Cu3Nb2O8 (P-1, #2) was studied in r²SCANh, where its formation energy from the elements equals -1.94 eV/atom. Within a hybrid's calculation of manganese's light (HSE06 ΔSCF on r²SCAN+U's structure, scaled to measurement), Li2Mg2Si4O11 (P-1, #2) is found to have a Mn²⁺ emission energy of 1.796 eV. Within r²SCAN+U, a (110) slab of Ca3Mg2Fe(CO3)6 (P-1, #2) is found to have an energy of adsorption of H2O at a metal or metalloid ion site of -0.94 eV, an energy of adsorption of NH3 at a metal or metalloid ion site of -0.98 eV and a cation-site adsorption energy of H2O relative to that of NH3 of 0.03 eV. Within DFT-r2SCAN, RhNb15N16 (Fmm2, #42) (no spin) is found to have a ρ of 8.34 g/cc, an E_coh per atom of 6.76 eV/atom and a DOS at the Fermi level of 0.227 per eV per atom.